First-principles data

As measured, GaLiO2 (Pna21) has a band gap of 5.6 eV (powder, optical band gap).
Q: What does PBE give for tetragonal GaLiO2 (I4_1/amd)?
A: The calculated band gap is 3.08 eV.

Task: estimate the r²SCAN result for Ba2TiNbO6 (Fm-3m).
Answer: calculated band gap 0.00 eV

Q: What does r²SCAN give for orthorhombic In2LiF7 (Aem2)?
A: The calculated band gap is 5.35 eV.

Task: estimate the PBE result for FeNiSi (Pnma).
Answer: calculated band gap 0.00 eV

Q: What does r2SCAN+U give for triclinic Cr2Li3O5 (P1)?
A: The calculated band gap is 0.56 eV.

Experiment gives MnO (manganosite, Fm-3m) a band gap of 3.6 eV.
Task: estimate the r2SCAN+U result for monoclinic MnO (P2_1/c).
Answer: calculated band gap 1.04 eV

Q: What does an optimally tuned hybrid with spin-orbit coupling give for CdAlGeN3 (Cc)?
A: The calculated band gap is 3.30 eV.

Task: estimate the HSE06 result for TlAgP2Se6 (P-31c).
Answer: calculated band gap 0.57 eV

Q: What does HSE06 give for hexagonal Zn2CuCa2As3 (P6_3/mmc)?
A: The calculated band gap is 0.77 eV.

Q: What does r²SCAN give for tetragonal Mn2SiO6 (P4_2/mnm)?
A: The calculated band gap is 0.99 eV.

Q: What does HSE06 give for hexagonal DyO3H3 (P6_3/m) (remark: 4f levels left out)?
A: The calculated band gap is 5.94 eV.

Task: estimate the r²SCAN result for Na2VF4 (Cmmm).
Answer: calculated band gap 1.91 eV